Computed values

rhombohedral Te [R-3] by HSE06 hybrid DFT → calculated minimum direct energy gap 1.268 eV; vs experiment: Te (P3221): band gap = 0.33 eV
rhombohedral PbBrI [R-3m], -1% biaxial strain in the (0001) plane by HSE12s → calculated minimum direct energy gap 2.857 eV
BaSe [R3m] by PBEsol+D3(BJ) → calculated minimum direct energy gap 2.242 eV; vs experiment: BaSe (phase not stated): smallest direct gap = 3.66 eV (2 K, at X)
tetragonal Hf2ZrTiO8 [I-42m] by HISS → calculated minimum direct energy gap 6.138 eV
monoclinic CsHTe [P2_1/m] by r²SCAN+D3(BJ)-ATM → calculated minimum direct energy gap 2.887 eV
rhombohedral KNaO6At2 [R3] by mTASK → calculated minimum direct energy gap 2.451 eV
ScHBrI [P63mc], on the lattice of YHBrI by DD-PBE0 → calculated minimum direct energy gap 3.483 eV
tetragonal HfSiO4 [I4_1/amd] by RS-DDH → calculated minimum direct energy gap 8.425 eV
GaAlSb2 [R3m], at 4 GPa by HSE06 hybrid DFT → calculated minimum direct energy gap 1.290 eV
chalcopyrite ZnGeN2, -0.5% biaxial strain in the (001) plane by HSE06 hybrid DFT → calculated minimum direct energy gap 3.051 eV; vs experiment: unstrained ZnGeN2 (Pna21): band gap = 3.2 eV
orthorhombic YTaO4 [Cmc2_1] by RS-DDH → calculated minimum direct energy gap 5.949 eV; vs experiment: YTaO4 (C2/c): band gap = 5.0 eV (transmittance)
orthorhombic In3P2As [Pmn2_1] by HSE06 hybrid DFT → calculated minimum direct energy gap 0.979 eV
tetragonal KAg2SbSe4 [I-42m] by HISS → calculated minimum direct energy gap 2.233 eV
BeZn3Te4 [R3m], +6.75% shear strain between [1-100] and [0001] by HISS+SOC → calculated minimum direct energy gap 2.541 eV
tetragonal NbPO5 [P4/nmm] by HSE06 hybrid DFT → calculated minimum direct energy gap 5.277 eV
Lu2S3 [R-3] by HSE12+SOC → calculated minimum direct energy gap 4.028 eV
rhombohedral BaMgS2O8 [R-3] by PBE0+SOC → calculated minimum direct energy gap 8.961 eV
trigonal AlB2As3 [P3m1] by SCAN → calculated minimum direct energy gap 1.133 eV
SrAl4O7 [C2/c], -1% biaxial strain in the (001) plane by CAM-B3LYP → calculated minimum direct energy gap 8.959 eV; vs experiment: SrAl4O7 (C2/c): optical gap = 5.11 eV (powder, doped with 15% Dy3+, combustion synthesis, UV absorption)
triclinic Ag2Al2S2TeSe [P1] by B3PW91 → calculated minimum direct energy gap 2.786 eV
monoclinic Bi4SOSe2Cl4 [Cm], +4.5% uniaxial strain along [001], other dimensions held by rVV10 → calculated minimum direct energy gap 1.518 eV
CsRbH2Te2 [Pm], on the lattice of CsRbH2Se2 by HSE06 hybrid DFT → calculated minimum direct energy gap 3.174 eV
trigonal MgCd3Zn2Se6 [P3m1], +2.4% biaxial strain in the (11-20) plane by DD-r²SCANH → calculated minimum direct energy gap 2.035 eV
monoclinic CdHgSeTe [Pm] by sX-LDA → calculated minimum direct energy gap 0.323 eV